Computed values

Crystal  Space group  System  Method  Remark  Result  lab value
rhombohedral InCuO2  R3m, rhombohedral  -  PET-OMAD-S (machine-learned potential)  -  V/N 13 Å³ per atom  InCuO2 (R-3m): volume = 13.60 Å³/atom (diffraction)
9R Li  R-3m, rhombohedral  (11-20) face, t_film = 6.1 Å  DFT (PBEsol)  -  average nearest-neighbor distance ⟨dNN⟩ 2.964 angstrom; geometric slab thickness excluding atomic radii 4.835 angstrom; shortest interatomic contact 2.906 angstrom  -
GaSe  -  V_{Se}× in a sheet, 32 atoms per supercell  HSE06 hybrid DFT  doubtful  ionization potential (IP) 5.9 eV  -
orthorhombic ordered In0.5Ga0.5P  Pmn2_1, orthorhombic  (100) face, t_film = 6.0 Å  HSE06@PBE  -  calculated minimum vertical band gap 1.174 eV  bulk In0.5Ga0.5P (alloy, F-43m): band gap = 1.85 eV (direct)